Simulation summary

LiGaAl in I4mm by r2SCAN -> flat-surface absorptance averaged over the solar spectrum 29 %, plasmonic quality factor −ε1/ε2 at 300 nm 2.14, power reflection coefficient at 300 nm 84 %, T_vis (daylight, 10 nm thick film) 11 %
ScTiSi in P4/nmm by PBEsol -> net magnetization 0.00 μB per atom
Na2Sr2PbO5 in C2/m by a learned potential, quasi-harmonic to first order, on a structure that the potential relaxed and DFT didn't -> average linear thermal expansion coefficient at room temperature (machine-learning potential) 14.9 ppm/K, MLIP-predicted mean CLTE, 300 K to 1000 K 16.2 ppm/K, Grüneisen parameter γ at room temperature (MLIP) 1.29, (∂P/∂T)_V at room temperature from a machine-learned interatomic potential 3.12 MPa/K
Mg2Rh3Si in R-3m by r2SCAN -> crystal density 7.00 g cm⁻³, energy relative to the most stable decomposition products 166 meV per atom, cohesive energy (E_coh) 4.67 eV per atom, D(EF) 0.60 per eV per atom
ScSiH in Cmcm by r2SCAN -> crystal density 3.29 g cm⁻³, energy relative to the most stable decomposition products 23 meV per atom, cohesive energy (E_coh) 4.32 eV per atom, D(EF) 0.17 per eV per atom
MgIrSb in F-43m by phonons alone in r²SCAN, at 300 K -> r2SCAN electron mean free path at room temperature 6.9 nm
tetragonal perovskite KCdF3 by r2SCAN -> volume 16.2 Å³/atom; vs experimental value: KCdF3 (Pnma): volume = 16.13 Å³/atom (diffraction)
LiGaH4 in I-4 by r²SCAN+rVV10 -> E_form -0.13 eV per atom